DFT-PBEsol run on orthorhombic AlAsIn2Sb2 [Imm2], (100)-oriented surface, 8.8-Å-thick slab finished: electron affinity = 3.9 eV
DFT-PBEsol run on tetragonal Cd2SSe [P4/nmm], (100)-oriented surface, 10.0-Å-thick slab finished: density of states within about 0.2 eV of the Fermi level = 0.090 states/eV per atom
DFT-PBEsol run on monoclinic InN5Sc4 [C2/m], (100)-oriented surface, 18.4-Å-thick slab finished: work function = 3.4 eV
DFT-PBE run on MoS2, Sb substituting for Mo in a sheet, 1 in 12 finished: lattice constant a = 3.246 Å, height between the outermost atoms = 3.126 Å, mean distance from the doped site to its 6 nearest neighbours = 2.590 Å, change in area per atom = 3.914 %
SevenNet-0 (machine-learned potential) run on CrSi [P213] finished: volume = 12 Å³ per atom [measured: volume = 12.33 Å³/atom (diffraction)]
PBE+U run on rhombohedral CoOPtSe [R3m], (11-20)-oriented surface, 4.7-Å-thick slab finished: density of states within about 0.2 eV of the Fermi level = 0.522 states/eV per atom
DFT-PBEsol run on orthorhombic Si3Sn [Fmm2], (010)-oriented surface, film thickness: 4.8 Å, termination: H finished: ionization potential = 5.0 eV
DFT-PBE run on niccolite (AsNi), (11-20)-oriented surface, 7.3-Å-thick slab finished: density of states within about 0.4 eV of the Fermi level = 0.635 states/eV per atom
PBE+D3(BJ) run on In4AlP5 [R3m] finished: formation energy = -0.2 eV per atom
vdW-DF run on MgO, (001)-oriented surface, 10.6-Å-thick slab finished: electron affinity = 1.4 eV [measured: MgO (Fm-3m): electron affinity = 0.85 eV]
revPBE+D3(BJ) run on orthorhombic AsIn3PSb [Imm2], (100)-oriented surface, 8.7-Å-thick slab (remark: doubtful: it includes the strain energy of another functional's geometry) finished: surface energy = 0.7 J/m²
DFT-r2SCAN run on triclinic Ba4Pb3S8Sn [P1] finished: mean electron effective mass = 0.38 electron masses
MACE-MPA-0 (machine-learned potential) run on trigonal Si2Sn [P3m1] finished: volume = 25 Å³ per atom
DFT-PBE run on orthorhombic NiSnTi2 [Ama2], (100)-oriented surface, 9.1-Å-thick slab finished: work function = 4.2 eV
DFT-PBE run on CdSiO3 [R32], Li substituting for Cd, 1 in 8 finished: substitution energy = -1.6 eV
PBE+D3 run on GaTeCl [Pnnm], sheet, 1 layer finished: electron affinity = 4.2 eV